Calculated properties

MnFe2Pt2Pd5 [P4/mmm] / PBEsol+DMFT / maximum PM-phase persistent d-shell moment 3.947 μ_B / largest instantaneous d-shell magnetic moment 4.039 μ_B
Ba2BiNbO6 [C2/m] / WC / atomic volume 15.7 Å³ per atom
In5N2Sb3 [Imm2] / PBEsol / atomic volume 23.0 Å³ per atom
W / r²SCAN / density of states within about 0.4 eV of the Fermi energy 0.441 states/eV per atom / highest Gamma-point phonon wavenumber of the calculated cell 177.1 1/cm
Mg3Zn3S5Se [P1] / HSE06 / theoretical Eg 3.76 eV
Hf5ZrZn2O2 [Amm2] / HSE06 / atomic volume 16.4 Å³ per atom
C18H10Cl2O2S2 [P-1], at 2 GPa / rVV10 / theoretical Eg 1.14 eV; vs observed: C18H10Cl2O2S2 (P-1) at ambient pressure: optical gap 2.08 eV (295 K, optical spectroscopy)
CuV2Si2 [P4/mbm] / r²SCAN / atomic volume 12.8 Å³ per atom
C18H8N4S2 [C2/m], at 1 GPa / HSE06+D3(BJ) / theoretical Eg^dir 1.642 eV
BaHfSe3 [I4/mcm] / PET-MAD-S 1.6 (machine-learned potential) / E_f -1.90 eV per atom
CsCl-type RhIn, (110) biaxial strain, ε = +0.5% / r²SCAN / atomic volume 16.6 Å³ per atom; vs observed: unstrained RhIn (Pm-3m): volume 16.32 Å³/atom (diffraction)
W5MoN6 [P3m1], (0001) biaxial strain, ε = +2% / r²SCAN / strain perpendicular to the (0001) plane -1.412 %
SrRhO3 [P63/mmc] / MACE-MPA-0 (machine-learned potential) (remark: without LO-TO splitting) / highest phonon wavenumber at q = 0 (without LO–TO splitting) 610 1/cm
RhCo6Pt [P-6m2] / optB86b-vdW / theoretical Eg 0.00 eV
WRh2Al [P4/mmm], (100) biaxial strain, ε = -2% / PET-OMat-S (machine-learned potential) / strain energy per atom 17.77 meV per atom / mean biaxial stress (tension positive) -10.38 GPa
RaZn2P2 [P-3m1] / TM / atomic volume 22.3 Å³ per atom
RbMnCl3 [P4/mbm], spiral magnetic structure, 120° turn angle / LDA+U / net magnetic moment μ 0.00 μB/atom
Mn2AgAl3 [P4/mmm] / PBEsol (remark: without LO-TO splitting) / highest phonon wavenumber at q = 0 (without LO–TO splitting) 347 1/cm
AuGaGeSe4 [I-4] / vdW-DF-C09 / lowest ω_opt(Γ) (< 0 if imaginary) 40.67 1/cm
Pb2Sn2Se3Te [P4mm] / B1WC / theoretical Eg 0.88 eV
TiW5Al2 [P-4m2] / EAM (force field) (remark: without LO-TO splitting) / highest phonon wavenumber at q = 0 (without LO–TO splitting) 388 1/cm
Sb8SeS5Te6 [Pm] / LDA (remark: doubtful: it includes the strain energy of another functional's geometry) / E_f -0.22 eV per atom
Fe3Co4Pd3 [P3m1] / PBEsol / atomic volume 12.2 Å³ per atom
C3H12BN [R3m] / rVV10 (remark: doubtful) / harmonic mean of the directional hole effective masses 3.327 m_0
Mg3ZnSTeSe2 [Amm2] / HSE06 / E_f -1.14 eV per atom
Co2Pd2GaSb [P-6m2] / PBEsol / atomic volume 13.8 Å³ per atom
CsHBr2 [I4/mcm] / SG4 / atomic volume 34.9 Å³ per atom
HfTa2C [Cmmm], under uniaxial strain of +1% in the [100] direction / PBEsol / atomic volume 15.8 Å³ per atom
SbNiF6 [R-3], at a pressure of 1.5 GPa / PBEsol+DMFT / theoretical Eg 0.00 eV
K2NiF4-type Ca2GeO4, (001) in-plane biaxial strain of +1.5%, no out-of-plane cell relaxation / revTPSS / theoretical Eg 3.05 eV
Tm2PdPtBi2 [P-4m2] / r²SCAN / degree of spin polarisation around EF -79.74 % / maximum atom-resolved spin moment 1.696 μ_B
Na2LiNiH6 [Fm-3m] / LDA / atomic volume 8.4 Å³ per atom